First-principles data

ordered SrTe0.25S0.75 (space group Pm-3m, No. 221) by DFT-r2SCAN → polycrystalline longitudinal sound velocity 4.694 km/s, aggregate shear-wave velocity VS 2.787 km/s, Debye characteristic temperature from elastic data 294.6 K
orthorhombic MgGeN2 (space group Pna2_1, No. 33), (010) surface, film 6.6 angstroms in thickness by DFT-PBE → calculated band gap Eg 2.0 eV [experiment: MgGeN2 (Pna21): band gap = 4.28 eV (film, optical transmittance)]
Si (space group C2/m, No. 12), (001) surface, hydrogen-terminated film, 7.9 Å thick by HSE06@PBE → calculated Eg^dir 1.969 eV [experiment: Si (Fd-3m): smallest direct gap = 3.29 eV (at 300 K, by electroreflectance, on a single crystal)]
Sc2Ge2S5 (space group P-3m1, No. 164) by DFT (LDA) → calculated max. energy gap near EF 0.855 eV, calculated gap between the highest occupied and lowest unoccupied levels 0.855 eV
K6ZnS4 (space group P6_3mc, No. 186) by PBE+D3 → calculated max. energy gap near EF 2.125 eV, calculated gap between the highest occupied and lowest unoccupied levels 2.125 eV
HfTe2 (space group P-3m1, No. 164), two-dimensional structure, 1-layer slab by revPBE (remark: doubtful: it includes the strain energy of another functional's geometry) → ΔEf -0.9 eV per atom
GaAl6P7 (space group Cm, No. 8), mercury at the aluminum position (site 3 of 6), 1 out of 18 by DFT-r2SCAN → substitutional energy 2.8 eV
Ga5AlN6 (space group R3), C substituting for N (site 2 of 4), 1 in 24 by DFT-r2SCAN → substitutional energy 3.9 eV